First-principles data

Q: What does r2SCAN give for ScPd5H4 in C2?
A: The formation energy is -0.4 eV/atom.

Task: estimate the r2SCAN result for Li4CoAl3O8 in R-3m.
Answer: formation energy -2.7 eV/atom

Q: What does HSE06 give for Be2SnAs2 in P-3m1, trigonal?
A: The formation energy is 0.0 eV/atom.

Q: What does HSE06 give for caesium oxide in R-3m, rhombohedral?
A: The formation energy is -0.9 eV/atom.
When it is measured, the formation enthalpy is -345.9 kJ/mol (298 K, thermochemical tables).

Task: estimate the r2SCAN+rVV10 result for Tl2CdSe2 in Ibam, orthorhombic.
Answer: formation energy -0.5 eV/atom

Task: estimate the PBEsol result for LaIrP in P213, cubic.
Answer: formation energy -1.2 eV/atom

Q: What does r2SCAN give for PaBi in R-3m?
A: The formation energy is -0.2 eV/atom.

Task: estimate the PBE result for Ti3Re3BeSi2 in P-62m, hexagonal.
Answer: formation energy -0.6 eV/atom

Q: What does PBE give for NaAu4Hg2 in R-3m?
A: The formation energy is -0.1 eV/atom.

Q: What does r2SCAN+rVV10 give for CsSnF3 in R3m?
A: The formation energy is -2.7 eV/atom.

Q: What does r2SCAN+rVV10 give for Sc4OSe5 in C2/m, monoclinic?
A: The formation energy is -2.2 eV/atom.

Q: What does r2SCAN+rVV10 give for NaAsSe2 in Pm?
A: The formation energy is -0.6 eV/atom.

Q: What does HSE06+D3 give for antimony tribromide in R-3, rhombohedral?
A: The formation energy is -0.6 eV/atom.
As measured, SbBr3 (orthorhombic) has a formation enthalpy of -259 kJ/mol.

Task: estimate the PBEsol result for LiPtGaAl in F-43m, cubic.
Answer: formation energy -0.7 eV/atom

Task: estimate the r2SCAN result for silver diphosphide in P21/c, monoclinic.
Answer: formation energy 0.0 eV/atom
Experimentally, it has a formation enthalpy of -10.7 kcal/mol, or -0.155 eV/atom (298 K).

Q: What does r2SCAN give for zinc squarate in I-4, tetragonal?
A: The formation energy is -0.7 eV/atom.

Task: estimate the r2SCAN result for Sr2GaSi3 in P3m1, trigonal.
Answer: formation energy -0.5 eV/atom

Task: estimate the r2SCAN result for Al5Si5C6N4 in P3m1, trigonal.
Answer: formation energy -0.7 eV/atom

Q: What does r2SCAN+rVV10 give for HgBN in Pma2?
A: The formation energy is -0.9 eV/atom.

Task: estimate the r2SCAN result for ordered NaMg0.5Cd0.5F3 in R3, rhombohedral.
Answer: formation energy -3.1 eV/atom

Task: estimate the r2SCAN result for BaCuGa3 in I4mm, tetragonal.
Answer: formation energy -0.4 eV/atom

Q: What does rev-vdW-DF2 give for boron thiophosphate in I222, orthorhombic?
A: The formation energy is -0.3 eV/atom.

Task: estimate the r2SCAN+rVV10 result for PbSnS3 in Pnma, orthorhombic.
Answer: formation energy -0.6 eV/atom

Task: estimate the r2SCAN+rVV10 result for Cs2MnTe2 in Ibam, orthorhombic.
Answer: formation energy -1.1 eV/atom